First-principles data

rev-vdW-DF2 run on SnSi3Sb4S4 (P1) finished: heat of formation = -0.22 eV per atom
r²SCAN run on tetragonal FePt2Ti (I4/mmm, no. 139) finished: length of lattice vector a = 3.888 angstrom, c-axis lattice parameter = 7.645 angstrom, theoretical density = 14.19 g/cm³, nearest-neighbor distance averaged over all atoms = 2.726 angstrom
LDA run on rutile O2V, -0.75% uniaxial strain along [110] finished: magnetization M = 0.32 Bohr magnetons per atom
CHGNet 0.3.0 (machine-learned potential) run on rhombohedral Pt (R-3m, no. 166) finished: K0 = 228 GPa; vs experimental value: Pt (Fm-3m): bulk modulus = 277 GPa (equation of state from compression to 100 GPa)
PET-OMat-S (machine-learned potential) run on GeTi3O8 (P2/m) finished: atomic volume = 10.5 Å³ per atom
r²SCAN+D4 run on monoclinic C6Cl2N2S4 (P21/c, no. 14), +1.2% biaxial strain in the (001) plane finished: electron effective mass m* = 1.54 m_e
r²SCAN run on D022 Al3V (I4/mmm, no. 139) finished: Debye temperature (elastic) = 730.0 K
PET-OMat-S (machine-learned potential) run on monoclinic Co2Cu5Ni5 (C2/m, no. 12) (remark: without LO-TO splitting) finished: maximum zone-center phonon frequency (no LO-TO splitting) = 277 1/cm
PBEsol run on rhombohedral BiO6SbZn2 (R-3, no. 148) finished: atomic volume = 13.2 Å³ per atom
r²SCAN+rVV10 run on β-SeSn, +1.5% biaxial strain in the (001) plane (remark: doubtful) finished: length of lattice vector b = 11.97 angstrom
LDA run on monoclinic BiGe2Se3 (C2/m, no. 12) (remark: doubtful: it includes the strain energy of another functional's geometry) finished: heat of formation = -0.11 eV per atom
PBEsol run on orthorhombic Al3GaP4 (Pmm2, no. 25), +1.5% biaxial strain in the (100) plane finished: lowest zone-centre optic mode frequency (negative when imaginary) = 100.4 1/cm, average high-frequency dielectric constant = 8.963, n_avg (long-wavelength limit, mean over directions) = 2.994